Experimentally, unstrained LiMnAs (P4/nmm) has a volume of 18.72 Å³/atom (diffraction). According to rSCAN, LiMnAs (P4/nmm, no. 129) (under biaxial strain of +0.5% in the (001) plane) has an average volume per atom of 18.2 A^3/atom.